monoclinic ordered Ta$_{1.5}$Nb$_{3.5}$Si$_{2}$B (Cm)
functional: GGA-PBE
theoretical density: 9.06 g/cc
signed distance to the hull of all other phases (positive above): 11 meV per atom
cohesive energy: 7.17 eV atom⁻¹
total DOS at the Fermi energy: 0.22 per eV per atom

orthorhombic Ag$_{2}$RaSiSe$_{4}$ (I222)
functional: r2SCAN+rVV10
V/N: 27 Å^3/atom

monoclinic Be$_{2}$Sr$_{2}$LiN$_{3}$ (C2/c)
functional: r2SCAN+rVV10
formation enthalpy: -1.0 eV atom⁻¹

orthorhombic AgCsPO$_{4}$ (Cmme)
functional: HSE
maximum local magnetic moment: 0.48 Bohr magnetons
saturation magnetization: 0.00 T
energy of the lowest non-ferromagnetic order relative to the ferromagnetic state: -51 meV per magnetic atom

triclinic ordered Mg$_{0.5}$Cd$_{1.5}$B$_{2}$O$_{5}$ (P1)
functional: r²SCAN
calculated band gap: 3.1 eV

rhombohedral MnNi$_{4}$O$_{5}$ (R$\bar{3}$m), transition: Néel
functional: PBE+U linear response
paramagnetic Curie temperature θ$_{p}$ from linear-response theory: -432 K
energy width of the spin-wave dispersion from a linear-response (LR) calculation: 115 meV
magnon velocity v$_{m}$ calculated by the linear-response method: 28.3 km/s

orthorhombic Cr$_{3}$O$_{7}$ (Immm)
functional: r2SCAN+U
remark: the magnetic order is undecided
net spin moment: 0.4 μ_B/atom

orthorhombic Bi$_{2}$RbIF$_{6}$ (Imm2)
functional: DD-r2SCANH with spin-orbit coupling
calculated band gap: 4.6 eV

AgGaP2Se6 (P-31c)
functional: r2SCAN+D4
ΔE for Se(s) release: 0.16 eV atom⁻¹

hexagonal Al$_{4}$Ca$_{3}$Si$_{2}$ (P$\bar{6}$2m)
functional: r²SCAN
formation enthalpy: -0.4 eV atom⁻¹

hexagonal Mo$_{3}$Rb$_{2}$As$_{3}$ (P$\bar{6}$m2)
functional: r2SCAN+rVV10
net spin moment: 0.0 μ_B/atom

orthorhombic Hg$_{3}$Tl$_{2}$Se$_{4}$ (Pnma)
functional: HSE
calculated minimum direct energy gap: 1.70 eV
experimental value: Hg3Tl2Se4 (C2/c): optical gap = 1.57 eV (at an unstated temperature)

monoclinic ordered CuFeSe$_{0.5}$S$_{1.5}$ (C2)
functional: r2SCAN+rVV10
theoretical density: 4.65 g/cc
signed distance to the hull of all other phases (positive above): 8 meV per atom
cohesive energy: 4.24 eV atom⁻¹

triclinic VOsF$_{6}$ (P$\bar{1}$)
functional: r2SCAN+U
theoretical density: 5.83 g/cc

monoclinic PbLi$_{2}$O$_{3}$ (C2/c)
functional: r²SCAN
calculated band gap: 1.6 eV

orthorhombic FeOF (Pbca)
functional: r2SCAN+U
maximum local magnetic moment: 3.83 Bohr magnetons
saturation magnetization: 0.00 T
energy of the lowest non-ferromagnetic order relative to the ferromagnetic state: -234 meV per magnetic atom
experimental value: FeOF (P42/mnm): ordered moment = 4.8 μB (for Fe, 4.2 K)

rhombohedral PuCm$_{2}$O$_{5}$ (R$\bar{3}$m)
functional: GGA-PBEsol
theoretical density: 12.36 g/cc
total DOS at the Fermi energy: 0.56 per eV per atom

hexagonal ScHSe (P$\bar{6}$m2)
functional: diffusion Monte Carlo on cohesion (with LDA's fixed nodes)
DMC atomization energy per atom: 4.32 eV atom⁻¹

TbErCl6 (P-3)
functional: HSE
remark: 4f levels left out
calculated minimum direct energy gap: 5.21 eV

cubic CrMn$_{3}$O$_{6}$ (Ia$\bar{3}$)
functional: PBE0
maximum local magnetic moment: 3.31 Bohr magnetons
saturation magnetization: 0.00 T

cubic AgRuMg$_{2}$ (Fm$\bar{3}$m)
functional: r²SCAN
net spin moment: 0.0 μ_B/atom

Y3Zr7Si8 (P1)
functional: r²SCAN
calculated band gap: 0.0 eV

trigonal Mg$_{3}$Fe$_{2}$O$_{8}$H$_{4}$ (P$\bar{3}$m1)
functional: r2SCAN+rVV10
formation enthalpy: -1.9 eV atom⁻¹

trigonal Na$_{2}$B$_{4}$O$_{7}$ (P312)
functional: GGA-PBE
net spin moment: 0.0 μ_B/atom

orthorhombic InRbH$_{2}$ (Cmcm)
functional: r²SCAN
calculated minimum direct energy gap: 1.24 eV

hexagonal AuTi$_{2}$N (P6$_{3}$/mmc)
functional: r²SCAN
net spin moment: 0.0 μ_B/atom

triclinic PtLu$_{6}$I$_{10}$ (P$\bar{1}$)
functional: r2SCAN+rVV10
theoretical density: 6.97 g/cc
signed distance to the hull of all other phases (positive above): -6 meV per atom
cohesive energy: 4.23 eV atom⁻¹

hexagonal Ni$_{13}$Y$_{3}$B$_{2}$ (P6/mmm)
functional: GGA-PBE
theoretical density: 7.53 g/cc
signed distance to the hull of all other phases (positive above): 3 meV per atom
cohesive energy: 5.26 eV atom⁻¹
total DOS at the Fermi energy: 0.73 per eV per atom

CaCu5-type Ni$_{5}$La
functional: GGA-PBEsol
V/N: 14 Å^3/atom
experimental value: volume = 14.42 Å³/atom (diffraction)

monoclinic PtSiS (P2$_{1}$/c)
functional: r2SCANh
formation enthalpy: -0.8 eV atom⁻¹

rhombohedral K$_{3}$OCl (R$\bar{3}$c)
functional: GGA-PBE
V/N: 28 Å^3/atom

monoclinic IrCa$_{3}$O$_{6}$ (P2$_{1}$/c)
functional: r²SCAN
theoretical density: 5.31 g/cc
cohesive energy: 5.40 eV atom⁻¹